Computed values

Li2CoCrO4 (C2/m) was studied in HSE06 hybrid DFT, where its largest spin moment on one atom equals 2.818 μB.

Within DFT-LDA, TlCrF6 (R-3) (+1.5% biaxial strain in the (0001) plane) is found to have a largest spin moment on one atom of 2.343 μB, a magnetocrystalline anisotropy (positive for an easy axis) of -0.004 meV/atom, a magnetocrystalline anisotropy per volume (positive for an easy axis) of -0.051 MJ/m³, an orbital moment of the most magnetic element of -0.046 μB, an energy relative to the unstrained cell of 0.756 meV/atom and a mean in-plane stress, positive in tension of 0.607 GPa.

Within DFT-LDA, Cs2InCrI6 (Fm-3m) (remark: not the ground state) is found to have a largest spin moment on one atom of 2.794 μB.

Within DFT (PBEsol), CuV2O6 (P-1) (uniaxially strained by +2% along [001]) is found to have a largest spin moment on one atom of 0.565 μB, an energy relative to the unstrained cell of 0.883 meV/atom and a uniaxial stress, positive in tension of 1.095 GPa. Measurements on unstrained CuV2O6 (triclinic, P-1) find an ordered moment of 0.7 μB (for Cu, 0 K, powder neutron diffraction with NMR extrapolation).

MnPtSe3S (Pm) (↑↑ spin arrangement) was studied in r2SCAN+rVV10, where its largest spin moment on one atom equals 3.367 μB.

Within DFT (PBE), CsRbCoAs2 (Cmcm) is found to have a largest spin moment on one atom of 1.110 μB.

VSnNbS6 (R3) was studied in DFT-LDA, where its largest spin moment on one atom equals 0.000 μB.

Within HSE06 hybrid DFT, trirutile Ta2VO6 (under biaxial strain of +2% in the (001) plane) (remark: not the ground state) is found to have a largest spin moment on one atom of 2.132 μB and a median energy of the optical transitions of 6.327 eV.

MnAlSn (P4/nmm) (spins parallel) was studied in GAM, where its largest spin moment on one atom equals 3.242 μB.

MgV2O5 (Cmcm) was studied in r2SCAN meta-GGA, where its largest spin moment on one atom equals 1.026 μB and its median energy of the optical transitions equals 4.576 eV.

RbCrSe2 (R-3m) (AFM ↑↓↑↓) was studied in AM05, where its largest spin moment on one atom equals 2.828 μB and its energy relative to the parallel start equals 78.19 meV per Cr atom.

O (P4_2/mnm) was studied in SCAN0, where its largest spin moment on one atom equals 0.846 μB.

Within WC, W2Fe3Si (P6_3/mmc) (↑↑ spin arrangement) is found to have a largest spin moment on one atom of 1.342 μB.

Ag2CuF4 (Cmce) was studied in RS-DDH, where its largest spin moment on one atom equals 0.784 μB.

Rb2RuI6 (Fm-3m) was studied in MS2, where its largest spin moment on one atom equals 1.360 μB.

Within DFT (PBEsol), NaHoO2 (C2/m) (P2/m ordering, 50% unlike pairs) is found to have a largest spin moment on one atom of 3.833 μB and an energy relative to the R-3m order of -0.036 meV/atom.

Mg2NiGaO6 (R3) (+1% biaxial strain in the (0001) plane) was studied in HSE06 hybrid DFT, where its largest spin moment on one atom equals 0.314 μB.

RuAgF6 (R-3) (uniaxially strained by +2.4% along [0001]) was studied in DFT-LDA, where its largest spin moment on one atom equals 1.464 μB.

Within r2SCAN meta-GGA, SrCuCrS3 (P2_1/m) (↑↑ spin arrangement) is found to have a largest spin moment on one atom of 2.775 μB.

RbCrSe2O8 (P-3) was studied in r2SCAN meta-GGA, where its largest spin moment on one atom equals 2.832 μB.

YFe2CoC (P4/mmm) was studied in rVV10 (remark: doubtful: the result may owe much to the strain of another method's geometry), where its largest spin moment on one atom equals 1.101 μB.

Ag2MnSiS4 (I-42m) (spins up-up-down) was studied in B3LYP, where its largest spin moment on one atom equals 4.199 μB and its energy relative to the parallel start equals -4.145 meV per Mn atom.

CuAl2O4 (Fd-3m) (uniaxially strained by +1% along [001]) was studied in HSE12, where its largest spin moment on one atom equals 0.802 μB.

H4MnO2F2 (C2/m) was studied in PBEsol+SOC, where its largest spin moment on one atom equals 4.545 μB and its largest orbital moment on one atom, in size equals 0.000 μB.